First-principles data

Task: estimate the DFT-r2SCAN result for Sr₅Sb₃ (P6₃/mcm).
Answer: theoretical density 4.52 g cm⁻³, E_hull (compound itself excluded from the hull) -35 meV per atom, atomization energy per atom 3.29 eV/atom and Fermi-level density of states 0.04 per eV per atom

Q: What does r2SCAN+rVV10 give for In₂Te₂Se (R3̄m)?
A: The V/N is 29 Å3/atom.

Q: What does DFT-r2SCAN give for NbBe₃ (R3̄m)?
A: The V/N is 11 Å3/atom.

Q: What does r2SCAN+rVV10 give for the (101) surface of Au2TlBi4 (P42/mnm)?
A: The specific surface energy is 0.5 J m⁻².

Task: estimate the DFT-r2SCAN result for ZrCuSi (Pnma).
Answer: net magnetic moment μ 0.0 Bohr magnetons per atom

Task: estimate the DFT-r2SCAN result for LaY₃₁Ag₃₂ (Im3̄m).
Answer: net magnetic moment μ 0.0 Bohr magnetons per atom

Task: estimate the DFT-HSE06 result for Cu₂ZnGeSe₂S₂ (Pmn2₁).
Answer: calculated band gap 1.4 eV
In the lab, Cu2ZnGeSe2S2 (alloy, I-4) shows a band gap of 1.69 eV (film, external quantum efficiency edge).

Q: What does r2SCAN+rVV10 give for Nb₅Pd₂ (I4/mmm)?
A: The formation energy from the elements is -0.2 eV/atom.

Task: estimate the DFT-r2SCAN result for the (001) surface of YZn₈In₇Al₈O₃₂ (C2/m).
Answer: specific surface energy 1.3 J m⁻²

Q: What does r2SCAN+rVV10 give for Zn(BF₄)F (C2/c)?
A: The B_0 is 41 GPa.

Q: What does DFT-r2SCAN give for RuIr2 (Immm)?
A: The net magnetic moment μ is 0.0 Bohr magnetons per atom.

Task: estimate the the study of doping limits (r2SCAN, against HSE06's band edges) result for Sr3Si2 (P43212).
Answer: p-type Fermi-level pinning energy above the valence-band maximum -0.17 eV and n-type doping limit below the CBM -0.125 eV

Task: estimate the DFT-HSE06 result for ordered Mg₀.₈Zn₀.₂Se (Cmc2₁).
Answer: calculated direct gap E_g^dir 3.38 eV and calculated band gap with SOC 3.26 eV

Task: estimate the DFT-PBEsol result for Sc₂GaTe (Cmcm).
Answer: calculated band gap 0.0 eV

Task: estimate the r2SCAN+U result for the (211) surface of neodymium iron garnet (Nd₃Fe₅O₁₂) (remark: may be polar).
Answer: specific surface energy 1.6 J m⁻²

Task: estimate the an estimate of Ce³⁺'s light (r2SCAN+U ΔSCF and a learned potential's force constants) result for LiYI₄ (P2/c).
Answer: Ce(III) luminescence Stokes shift (est.) 0.12 eV and estimated bandwidth of each component of the Ce³⁺ emission doublet at 300 K 132 meV

Q: What does r2SCAN+rVV10 give for BiScO3 (C2/c)?
A: The formation energy from the elements is -2.6 eV/atom.

Q: What does DD-r2SCANH with spin-orbit coupling give for Rb2CuTaSe4 (Fddd)?
A: The calculated band gap is 3.6 eV.

Q: What does DFT-r2SCAN give for the (332) surface of Ta2Si (I4/mcm)?
A: The work function is 4.3 eV.

Q: What does DFT-r2SCAN give for Ta₂Mo₂C₃ (C2/m)?
A: The B_0 is 247 GPa.

Task: estimate the DFT-HSE06 result for GdTe₃ (Cmcm).
Answer: calculated band gap 0.0 eV

Task: estimate the DFT-HSE06 result for InRe₄C₁₄O₁₄I₃ (P1̄).
Answer: calculated band gap 2.8 eV

Q: What does DFT-r2SCAN give for Ti4Fe (I4/m)?
A: The V/N is 16 Å3/atom.

Task: estimate the DFT-r2SCAN result for ZnGa₅O₈ (F4̄3m).
Answer: G 71 GPa and Young's modulus of elasticity 189 GPa